Simulation summary

Sc7In24AlS48 (R3)
functional: r2SCANh
heat of formation: -1.08 eV atom⁻¹

NiBeP (F-43m)
functional: r2SCAN
heat of formation: -0.44 eV atom⁻¹

Bi3InO6 (Ia-3)
functional: r2SCAN+rVV10
heat of formation: -1.37 eV atom⁻¹

MgTiPt2 (Fm-3m)
functional: r2SCAN+rVV10
heat of formation: -0.92 eV atom⁻¹

potassium aluminate (Pbca)
functional: HSE06
heat of formation: -2.65 eV atom⁻¹
observed: formation enthalpy -1141 kJ/mol (298 K)

Ag4Bi2O5 (Pnna)
functional: HSE06
heat of formation: -0.53 eV atom⁻¹

Rb4TlBi(IO3)10 (C2)
functional: r2SCAN
heat of formation: -0.69 eV atom⁻¹

Pr3NbO7 (Cmcm)
functional: r2SCAN
heat of formation: -3.47 eV atom⁻¹

Pb3TiO5 (P2_1/m)
functional: HSE06
heat of formation: -1.78 eV atom⁻¹

FeCu3Al6 (P3m1)
functional: r2SCAN
heat of formation: -0.23 eV atom⁻¹

HfTiO4 (Cmmm)
functional: HSE06
heat of formation: -3.36 eV atom⁻¹
observed: HfTiO4 (orthorhombic alpha-PbO2 type, disordered, Pbcn): formation enthalpy -2034 kJ/mol, or -3.513 eV/atom (powder, 298 K, oxide-melt solution calorimetry with tabulated oxide enthalpies)

NbS3-HP (P21/m)
functional: r2SCAN+rVV10
heat of formation: -0.97 eV atom⁻¹

Ti7W8 (P4_2/mnm)
functional: revTPSS
heat of formation: 0.05 eV atom⁻¹

BaPt2SnSb (P2_1/m)
functional: r2SCAN
heat of formation: -0.90 eV atom⁻¹

HfMnB3 (Cmcm)
functional: r2SCAN
heat of formation: -0.75 eV atom⁻¹

In2SnO5 (Pnnm)
functional: r2SCAN
heat of formation: -1.70 eV atom⁻¹

La2Ti2SiO9 (C2/m)
functional: r2SCAN
heat of formation: -3.52 eV atom⁻¹

Sc2SiTe (R-3m)
functional: r2SCAN+rVV10
heat of formation: -1.09 eV atom⁻¹

Er5Pt2Bi (I4/mcm)
functional: r2SCAN+rVV10
heat of formation: -1.06 eV atom⁻¹

ullmannite-type BiIrS
functional: r2SCAN+rVV10
heat of formation: -0.36 eV atom⁻¹

Tb2Ir2Hg (C2/c)
functional: PBEsol
heat of formation: -0.66 eV atom⁻¹

TiWNi6 (P-6m2)
functional: r2SCAN
heat of formation: -0.24 eV atom⁻¹

SbSiTe3 (R-3)
functional: r2SCAN
heat of formation: -0.15 eV atom⁻¹

Heusler Pd2MnSb
functional: r2SCAN
heat of formation: -0.45 eV atom⁻¹